Crystal, Symmetry, System, expt., Method, Remark, Highest phonon wavenumber at q = 0 (without LO–TO splitting) [1/cm]
Co2Ag2AlAs, P3m1, -, -, PET-OMat-S (machine-learned potential), without LO-TO splitting, 353
zinc blende AlP, -, "biaxial ε_∥ = +2.4%, (110) plane", "unstrained AlP (zincblende, F-43m): zone-centre TO phonon = 54.5 meV", GFN1-xTB (tight binding), without LO-TO splitting, 358
SiGe, P3m1, "+3% (0001) biaxial strain, out-of-plane dimension fixed", "Si0.5Ge0.5 (diamond-type random alloy, Fd-3m): highest zone-centre phonon = 490 cm⁻¹ (film, 300 K, Raman scattering)", PBEsol, without LO-TO splitting, 448
Ni2AuSn, Fm-3m, -, -, PET-OMat-S (machine-learned potential), without LO-TO splitting, 188
In₃CuS₃Te₂, P-62m, -, -, PBE, without LO-TO splitting, 348
rock salt BaO, -, under an applied pressure of 2 GPa, BaO (Fm-3m) at ambient pressure: highest zone-centre phonon = 146 cm⁻¹ (infrared TO mode), LDA, without LO-TO splitting, 137
rutile TiO₂, -, "biaxial ε_∥ = -1.5%, (001) plane", "unstrained TiO2 (rutile, P42/mnm): highest zone-centre phonon = 826 cm⁻¹ (B2g, highest Raman-active mode)", PET-OMat-S (machine-learned potential), without LO-TO splitting, 795
WSTe, R3m, -, -, LDA, without LO-TO splitting, 398
Ca2Cl3Br, P-6m2, -, -, PBE, without LO-TO splitting, 278
C, -, "ultrathin sheet, strained +1.6% along both in-plane axes", -, SCC-DFTB+LJ (tight binding), without LO-TO splitting, 1657
Li-Zn compound Li₂Zn, P6/mmm, -, -, PBEsol, without LO-TO splitting, 391
InAl₂P₂N, P3m1, -, -, r2SCAN+D3(BJ)-ATM, without LO-TO splitting, 548
wurtzite CuCl, -, "biaxial ε_∥ = -3%, (0001) plane", "unstrained CuCl (F-43m): highest zone-centre phonon = 166 cm⁻¹ (4.2 K, inelastic neutron scattering)", PET-OMat-S (machine-learned potential), without LO-TO splitting, 270
MgGeN₂, P3m1, under an applied pressure of 2 GPa, -, PET-OMat-S (machine-learned potential), without LO-TO splitting, 796
CrB-type CaSi, -, under an applied pressure of 4 GPa, "CaSi (Cmcm): highest zone-centre phonon = 355.9 cm⁻¹ (film, micro-Raman at room temperature)", PBEsol, without LO-TO splitting, 412
cerium titanium oxide Ce₂TiO₆, P-3m1, -, -, MACE-MPA-0+D3(BJ) (machine-learned potential), without LO-TO splitting, 568
cadmium zinc sulfide CdZn₇S₈, P3m1, "[0001], [1-100] shear strain component = +1.8%", -, PBE, without LO-TO splitting, 330
indium aluminum phosphide In₃AlP₄, P-43m, -, -, r2SCAN, without LO-TO splitting, 394
HfSiC2, R3m, +1% uniaxial strain along [1-100], -, PBE, without LO-TO splitting, 763
SnSi₂Ge₃, I-4m2, "biaxial ε_∥ = +3%, (001) plane", -, PBE, without LO-TO splitting, 356
Al-In compound AlIn₃, Pm-3m, -, -, r2SCAN, without LO-TO splitting, 136
WMoS₂Se₂, P3m1, "biaxial ε_∥ = -1.2%, (0001) plane", -, PBE+D3(BJ), without LO-TO splitting, 443
niobium cobalt indium sulfide Nb₂CoInS₂, Pm, -, -, PET-OMat-S (machine-learned potential), without LO-TO splitting, 379
IrSi, Pm-3m, on the lattice of CoSi, -, SevenNet-0 (machine-learned potential), without LO-TO splitting, 334